{"compound": "Sr4SnS5", "space_group": "I4/m", "method": "GGA-PBEsol", "V/N [Å³/atom]": 26.2}
{"compound": "RbErS2", "space_group": "R-3m", "system": "under an applied pressure of 2 GPa", "method": "MACE-MPA-0+D3(BJ) (machine-learned potential)", "V/N [Å³/atom]": 25.2, "measured": "RbErS2 (R-3m) at ambient pressure: volume = 26.67 Å³/atom (293 K, diffraction)"}
{"compound": "Ba3SnO5", "space_group": "P-43m", "method": "GGA-PBEsol", "V/N [Å³/atom]": 20.1}
{"compound": "ordered AuBTe0.25S0.25Se1.5", "space_group": "P1", "method": "r²SCAN", "V/N [Å³/atom]": 19.3}
{"compound": "Sc2O", "space_group": "P-3m1", "method": "SevenNet-l3i5 (machine-learned potential)", "V/N [Å³/atom]": 15.1}
{"compound": "Li2ZnSiTe4", "space_group": "I-4", "method": "PET-OMat-S+D3(BJ) (machine-learned potential)", "V/N [Å³/atom]": 28.1}
{"compound": "Fe8Ag", "space_group": "I4/mmm", "system": "-2.4% biaxial strain in the (001) plane", "method": "EAM (force field)", "V/N [Å³/atom]": 12.1}
{"compound": "Cd3STe2", "space_group": "Imm2", "method": "GGA-PBEsol", "V/N [Å³/atom]": 30.5}
{"compound": "Pb3CdSe4", "space_group": "I4/mmm", "method": "PET-OMAD-S (machine-learned potential)", "V/N [Å³/atom]": 27.0}
{"compound": "PtF4", "space_group": "I41md", "system": "under uniaxial strain of -0.75% in the [110] direction", "method": "GGA-PBEsol", "V/N [Å³/atom]": 12.9, "measured": "unstrained PtF4 (Fdd2): volume = 12.71 Å³/atom (293 K, diffraction)"}
{"compound": "MgCoZn4O6", "space_group": "P3", "method": "SevenNet-l3i5 (machine-learned potential)", "V/N [Å³/atom]": 12.4}
{"compound": "CaH2F4", "space_group": "Fddd", "method": "HSE", "V/N [Å³/atom]": 10.8}
{"compound": "In4ZrTe4", "space_group": "P-1", "system": "under uniaxial strain of +2% in the [001] direction", "method": "GGA-PBEsol", "V/N [Å³/atom]": 30.3}
{"compound": "C4H8N2O2Te", "space_group": "P-1", "method": "r²SCAN+D3(BJ)", "V/N [Å³/atom]": 10.1}
{"compound": "Cd6S2Se3Te", "space_group": "Cm", "system": "ε_biax = +1.6% in the (001) plane", "method": "HSE", "V/N [Å³/atom]": 29.1}
{"compound": "bcc Ta", "method": "CHGNet 0.3.0 (machine-learned potential)", "V/N [Å³/atom]": 18.4, "measured": "volume = 18.01 Å³/atom (diffraction)"}